| Compound | Space group | Case | Method | Result | expt. |
|---|---|---|---|---|---|
| C10H2CuF12O4 | P-1 | under an applied pressure of 2 GPa | r²SCAN+D3(BJ)-ATM | net magnetic moment 0.03 μB per atom | - |
| WVS2Se2 | P-6m2 | - | HSE06+D3(BJ) | volume 17.6 Å³ per atom | - |
| Al3RhCu2 | P4/mmm | - | r²SCAN | formation energy -0.54 eV per atom | - |
| MgAl2SiO6 | R-3 | - | optB88-vdW | hole mass (harmonic mean over directions) 1.964 m_e | - |
| C6Cl4O2 | P21/c | (001) in-plane biaxial strain of -0.75% | GW (G0W0@r²SCAN) | calculated band gap 4.15 eV | - |
| C6FI2N3O6 | C2 | - | N12 | hole mass (harmonic mean over directions) 4.258 m_e | - |
| CrFrSe2 | R-3m | - | PBEsol | lowest optical phonon at the zone centre (negative if imaginary) 52.48 cm⁻¹ | - |
| MoSe2 | P-6m2 | - | PBEsol | hole mass (harmonic mean over directions) 1.327 m_e; median energy of the optical transitions 3.822 eV | MoSe2 (P63/mmc): hole mass 0.6 m_e (monolayer, 80 K, micro-ARPES) |
| Cr3Si-type PtTi3 | - | +0.75% shear, axes [110] and [001] | MEAM (force field) | energy relative to the unstrained cell 0.098 meV/atom; shear stress 0.255 GPa | - |
| MoTaSnS6 | P3m1 | under an applied pressure of 3 GPa | PBEsol+DMFT | calculated band gap 0.00 eV | - |
| As2SSe2 | R-3m | under an applied pressure of 2 GPa | r²SCAN+D3(BJ) | volume 21.0 Å³ per atom | - |
| Hf6CN2 | P-31m | - | WC | density of states within about 0.2 eV of the Fermi level 0.867 states/eV per atom | - |